DFT results

With r2SCAN+DMFT at 600 K, paramagnetic, we obtain for HgNiO2 in R-3m, #166 (double counting: following, kelvin: 600) a DMFT bandgap Eg in the PM phase of 2.5 eV, a largest long-lived local moment along one axis in paramagnetic DMFT of 1.86 μ_B and a largest instantaneous local magnetic moment along one axis from DMFT of 1.90 μ_B.
Calculations on Ti4O5 in I4/m (double counting: following, kelvin: 600) with r2SCAN+DMFT at 600 K, paramagnetic yield a DMFT bandgap Eg in the PM phase of 0.0 eV.
Calculations on La2Bi2Ti2O3 in I4/mmm (double counting: following, kelvin: 600) with r2SCAN+DMFT at 600 K, paramagnetic yield a DMFT bandgap Eg in the PM phase of 0.0 eV and a mass renormalisation factor within DMFT of 1.42.
Experiment gives FeAl (Pm-3m) a band gap of 0 eV (metallic, no gap). Calculations on iron monoaluminide in P4/mmm, #123 (double counting: fixed, kelvin: 600) with r2SCAN+DMFT at 600 K with a fixed double counting, paramagnetic yield a DMFT bandgap Eg in the PM phase of 0.0 eV.
Calculations on LuV(BO3)2 in R-3, #148 (double counting: following, kelvin: 600) with r2SCAN+DMFT at 600 K, paramagnetic yield a DMFT bandgap Eg in the PM phase of 2.1 eV, a largest long-lived local moment along one axis in paramagnetic DMFT of 1.98 μ_B and a largest instantaneous local magnetic moment along one axis from DMFT of 2.14 μ_B.
With PBEsol+DMFT at 600 K with no U on the anions, paramagnetic, we obtain for K2NiF5 in P4/mmm, #123 (double counting: following, kelvin: 600) a DMFT bandgap Eg in the PM phase of 0.0 eV, a mass renormalisation factor within DMFT of 2.90, an electronic specific heat coefficient γ per formula unit from dynamical mean-field theory of 9.9 mJ/(mol K²), a largest long-lived local moment along one axis in paramagnetic DMFT of 0.80 μ_B and a largest instantaneous local magnetic moment along one axis from DMFT of 1.36 μ_B.